{"formula": "ErAu", "sg": "Pm-3m", "xc": "optB86b-vdW", "cell volume per atom [Å³/atom]": 22.0, "lab value": "volume 21.94 Å³/atom (diffraction)"}
{"formula": "Ba₂GdInSe₅", "sg": "Cmc2₁, orthorhombic", "xc": "vdW-DF-cx", "E_f [eV per atom]": -1.69}